Computed values

r2SCANh gives Be<sub>2</sub>MgH<sub>6</sub> (space group F222) an energy of formation of -0.10 eV/atom. r2SCAN+rVV10 predicts that Zr2IBr3 (space group P3m1) has an energy of formation of -1.37 eV/atom. r2SCAN+rVV10 predicts that PdSeS (space group P2<sub>1</sub>/c) has an energy of formation of -0.31 eV/atom. r2SCAN+U gives AuVF7 (space group Pm) an energy of formation of -2.15 eV/atom. r2SCAN predicts that Ta<sub>3</sub>TiAg<sub>4</sub>O<sub>12</sub> (space group R-3) has an energy of formation of -2.16 eV/atom. r2SCAN gives tetragonal CsRuO2 (space group I-42d) an energy of formation of -1.00 eV/atom. PBE gives Na4O(O2) (space group Pmna) an energy of formation of -1.06 eV/atom. r2SCAN predicts that OsReSi<sub>4</sub> (space group Cm) has an energy of formation of -0.35 eV/atom. r2SCAN predicts that CoFe<sub>7</sub> (space group Im-3m) has an energy of formation of -0.06 eV/atom. r2SCAN gives CuAg<sub>3</sub>F<sub>6</sub> (space group P2<sub>1</sub>/c) an energy of formation of -1.45 eV/atom. r2SCAN+D4 gives (C<sub>4</sub>H<sub>7</sub>N)<sub>2</sub>(Br<sub>2</sub>) (space group P-1) an energy of formation of -0.08 eV/atom. r2SCAN predicts that Pb<sub>3</sub>Cs<sub>2</sub>F<sub>14</sub> (space group C2/m) has an energy of formation of -2.34 eV/atom. r2SCAN gives rhenium dioxide (space group Pbcn) an energy of formation of -1.64 eV/atom. As measured, it has a formation enthalpy of -449 kJ/mol (orthorhombic, 298 K). PBE gives Ta3WB3C (space group Cmcm) an energy of formation of -0.67 eV/atom. r2SCAN gives Na<sub>3</sub>AgP<sub>2</sub>O<sub>8</sub> (space group C2/m) an energy of formation of -1.97 eV/atom. r2SCAN gives Ta5Zn18 (space group C2/m) an energy of formation of -0.03 eV/atom. r2SCAN gives rhombohedral AlBCNiO6 (space group R-3) an energy of formation of -2.14 eV/atom. r2SCAN gives Ca2Cu4Si3P (space group P4mm) an energy of formation of -0.52 eV/atom. r2SCAN predicts that BaZrO3 (space group P63/mmc) has an energy of formation of -3.45 eV/atom. In the lab, BaZrO3 (Pm-3m) shows a formation enthalpy of -1780 kJ/mol (298 K, Barin's thermochemical tables). r2SCAN+U predicts that Co<sub>2</sub>BaO<sub>4</sub> (space group Pmmn) has an energy of formation of -1.77 eV/atom. PBE gives Ga<sub>4</sub>Y<sub>3</sub> (space group Cmcm) an energy of formation of -0.62 eV/atom. r2SCAN predicts that Os<sub>2</sub>CrMnO<sub>5</sub>F<sub>3</sub> (space group Pmn2<sub>1</sub>) has an energy of formation of -1.91 eV/atom. r2SCAN predicts that AlZn<sub>2</sub>Ge<sub>2</sub>As<sub>5</sub> (space group C2) has an energy of formation of -0.29 eV/atom. r2SCAN predicts that Fe<sub>2</sub>Sr<sub>3</sub>Si<sub>3</sub>O<sub>12</sub> (space group Ia-3d) has an energy of formation of -2.81 eV/atom. vdW-DF-cx gives AgGeBr<sub>3</sub> (space group R3c) an energy of formation of -0.42 eV/atom. r2SCAN gives potassium tricyanomethanide (space group R-3c) an energy of formation of 0.09 eV/atom. r2SCAN+U predicts that FeB<sub>2</sub>O<sub>4</sub> (space group I-42d) has an energy of formation of -2.35 eV/atom. r2SCAN gives sodium yttrium carbonate (space group P222) an energy of formation of -2.23 eV/atom. r2SCAN+rVV10 predicts that vanadia (space group C2/m) has an energy of formation of -2.44 eV/atom. Measurements on V2O5 (Pmmn) find a formation enthalpy of -373 kcal/mol (298 K). r2SCAN+rVV10 predicts that TaNiTe<sub>2</sub> (space group Pmna) has an energy of formation of -0.42 eV/atom. r2SCAN gives Mn<sub>2</sub>NaAsS (space group P2/m) an energy of formation of -0.85 eV/atom. r2SCAN gives NdNaS<sub>2</sub> (space group R-3m) an energy of formation of -2.08 eV/atom.